{"formula": "mohite (dicopper tin trisulfide)", "xc": "rVV10", "atomic volume [Å³/atom]": 21, "measured": "volume = 20.11 Å³/atom (diffraction)"}
{"formula": "PbCl2-type thorium(IV) sulfide", "xc": "PBE0", "atomic volume [Å³/atom]": 22, "measured": "volume = 22.25 Å³/atom (diffraction)"}
{"formula": "cubic Laves phase TmPt2", "xc": "rev-vdW-DF2", "atomic volume [Å³/atom]": 18, "measured": "volume = 17.97 Å³/atom (diffraction)"}
{"formula": "antifluorite dipotassium selenide", "xc": "BLYP", "atomic volume [Å³/atom]": 40, "measured": "volume = 37.69 Å³/atom (diffraction)"}
{"formula": "TlAsSe2", "sg": "P2_1/c, #14", "xc": "HSE06 hybrid DFT", "remark": "it relaxed far from the starting structure", "atomic volume [Å³/atom]": 31, "measured": "volume = 27.29 Å³/atom (293 K, diffraction)"}
{"formula": "bcc metallic lithium", "xc": "r2SCAN+D3", "atomic volume [Å³/atom]": 20, "measured": "volume = 21.63 Å³/atom (293 K, diffraction)"}
{"formula": "CsSmCdSe3", "sg": "Cmcm, #63", "xc": "PBE0", "atomic volume [Å³/atom]": 33, "measured": "volume = 31.66 Å³/atom (153 K, diffraction)"}
{"formula": "diiron phosphide", "sg": "P-62m, #189", "xc": "r2SCAN, at 300 K with vibrations", "atomic volume [Å³/atom]": 11, "measured": "volume = 11.46 Å³/atom (295 K, diffraction)"}
{"formula": "spinel zinc thiochromite", "sg": "Fd-3m, #227", "xc": "AM05", "atomic volume [Å³/atom]": 17, "measured": "volume = 17.72 Å³/atom (diffraction)"}
{"formula": "Ce3Al", "sg": "P6_3/mmc, #194", "xc": "GGA-PBE", "atomic volume [Å³/atom]": 26, "measured": "volume = 29.27 Å³/atom (diffraction)"}
{"formula": "caesium germanium iodide", "sg": "R3m, #160", "xc": "PBE0", "atomic volume [Å³/atom]": 45, "measured": "volume = 42.79 Å³/atom (293 K, diffraction)"}
{"formula": "elpasolite caesium sodium bismuth chloride", "xc": "revTPSS", "atomic volume [Å³/atom]": 33, "measured": "volume = 31.87 Å³/atom (298 K, diffraction)"}
{"formula": "zinc(II) oxide", "xc": "rVV10", "atomic volume [Å³/atom]": 12, "measured": "volume = 11.90 Å³/atom (293 K, diffraction)"}
{"formula": "rock-salt SrS", "sg": "Fm-3m", "xc": "OFR2", "atomic volume [Å³/atom]": 27, "measured": "volume = 27.26 Å³/atom (diffraction)"}
{"formula": "PbCu2O2", "sg": "C2/c, #15", "xc": "vdW-DF-cx", "atomic volume [Å³/atom]": 15, "measured": "volume = 15.08 Å³/atom (diffraction)"}
{"formula": "tetragonal PbTiO3", "sg": "P4mm", "xc": "GGA-PBE", "atomic volume [Å³/atom]": 14, "measured": "volume = 12.66 Å³/atom (90 K, diffraction)"}
{"formula": "bismuth selenide iodide", "sg": "Pnma, #62", "xc": "r2SCAN meta-GGA", "atomic volume [Å³/atom]": 35, "measured": "volume = 32.34 Å³/atom (293 K, diffraction)"}
{"formula": "Sm4GaSbS9", "sg": "Aea2", "xc": "vdW-DF-cx", "atomic volume [Å³/atom]": 22, "measured": "volume = 22.52 Å³/atom (293 K, diffraction)"}
{"formula": "cubic Laves phase ZrCr2", "xc": "r2SCAN0", "atomic volume [Å³/atom]": 19, "measured": "volume = 15.65 Å³/atom (diffraction)"}
{"formula": "ceria (cerium(IV) oxide)", "xc": "r2SCAN+D4", "atomic volume [Å³/atom]": 13, "measured": "volume = 13.19 Å³/atom (295 K, diffraction)"}
{"formula": "potassium metasilicate", "sg": "P2_1/c, #14", "xc": "r2SCAN+rVV10", "atomic volume [Å³/atom]": 16, "measured": "volume = 16.80 Å³/atom (diffraction)"}
{"formula": "CaMg2Bi2", "sg": "P-3m1", "xc": "RPBE", "atomic volume [Å³/atom]": 32, "measured": "volume = 29.57 Å³/atom (173 K, diffraction)"}
{"formula": "orthorhombic LuFeO3", "xc": "revPBE", "atomic volume [Å³/atom]": 11, "measured": "volume = 10.94 Å³/atom (diffraction)"}
{"formula": "zircon-type holmium vanadate", "xc": "GGA-PBE", "atomic volume [Å³/atom]": 13, "measured": "volume = 13.30 Å³/atom (diffraction)"}
{"formula": "monoclinic lanthanum orthovanadate", "xc": "vdW-DF2", "atomic volume [Å³/atom]": 15, "measured": "volume = 13.90 Å³/atom (293 K, diffraction)"}
{"formula": "beta-dimolybdenum nitride", "xc": "PBE+D3", "atomic volume [Å³/atom]": 12, "measured": "volume = 11.76 Å³/atom (diffraction)"}
{"formula": "FeB-type TiSi", "sg": "Pnma", "xc": "PET-OMATPES (a learned potential that was trained on r2SCAN), at its own relaxed structure and not DFT's", "atomic volume [Å³/atom]": 15}
{"formula": "Ti2CS MAX phase", "xc": "revPBE+D3", "atomic volume [Å³/atom]": 12, "measured": "volume = 12.49 Å³/atom (diffraction)"}
{"formula": "BaMn2Sb2", "sg": "I4/mmm, #139", "xc": "HSEsol", "atomic volume [Å³/atom]": 28}
{"formula": "CuN3", "sg": "I41/a", "xc": "BLYP", "atomic volume [Å³/atom]": 61}
{"formula": "hexagonal niobium disilicide", "xc": "optB88-vdW", "atomic volume [Å³/atom]": 15, "measured": "volume = 14.60 Å³/atom (diffraction)"}
{"formula": "Pd2ZrSn", "sg": "Fm-3m", "xc": "r2SCAN+D4", "atomic volume [Å³/atom]": 18}